Crystal; Symmetry; Theory; Average volume per atom [Å³ per atom]; measured
Ta3B4; Immm, #71; r²SCAN; 10.3; volume 10.30 Å³/atom (diffraction)
SrPtZn; Pnma; r²SCAN; 21.7; -